DFT results

According to PBEsol, PtO (P42/mmc) has a lowest zone-centre optic mode frequency (negative when imaginary) of 135.5 cm⁻¹.
According to PBEsol, monoclinic MoTi2Hf3N6 (Pm, no. 6) (-2.4% (010) biaxial strain, out-of-plane dimension fixed) has a computed VBM–CBM gap of 0.00 eV.
At the r2SCAN level, monoclinic Al3Ga2Sb2As3 (Cm, no. 8) (remark: doubtful: it includes the strain energy of another functional's geometry) shows a formation energy from the elements of -0.42 eV atom⁻¹.
According to PBEsol, cubic CsAu (cesium auride) (Pm-3m, no. 221) (under uniaxial strain of -2.25% in the [111] direction, other dimensions fixed) has a reciprocal of the direction-averaged inverse hole effective mass of 0.096 m_0.
According to PBEsol, triclinic TiZnLi2H8 (P-1, no. 2) (under uniaxial strain of +3% in the [001] direction, other dimensions fixed) has a reciprocal of the direction-averaged inverse hole effective mass of 1.165 m_0, an energy relative to the unstrained structure of 0.218 meV/atom and a longitudinal stress in uniaxial tension (+) or compression (−) of 0.643 GPa.
At the PBE level, cubic Fe4NbTi (F-43m, no. 216) shows a volume per atom of 12.9 Å³ per atom.
At the PBEsol level, orthorhombic ZnHf3 (Pmm2, no. 25) (fixed Ti3Zn cell) shows a mean density of states in a window of roughly ±0.2 eV centred on E_F of 0.712 states/eV per atom and a mean Fermi speed of 3.006 10⁵ m/s.
According to PBE+D3(BJ), trigonal Ti3LiS6 (P-3m1, no. 164) has a computed VBM–CBM gap of 0.00 eV.
Experimentally, unstrained SrTiO3 (Pm-3m) has a volume of 11.91 Å³/atom (diffraction). According to PET-MAD-S 1.6 (machine-learned potential), orthorhombic SrTiO3 (STO) (Amm2, no. 38) (+0.8% uniaxial deformation along [100]) has a volume per atom of 12.0 Å³ per atom.
At the PBEsol level, orthorhombic In3Ag3Au2 (Pmm2, no. 25) (-3% uniaxial deformation along [100]) shows a volume per atom of 18.6 Å³ per atom.
According to LDA, Ca2ZrSnO6 (P4/mmm) (remark: doubtful) has a reciprocal of the direction-averaged inverse hole effective mass of 1.134 m_0.
As measured, CrNaSe2 (R-3m) has a saturation moment per atom of 0.75 μB (single crystal, in a saturating field, 2 K, SQUID magnetometry). According to PBEsol, rhombohedral CrNaSe2 (R-3m, no. 166) has a net magnetization of 0.75 μ_B/atom.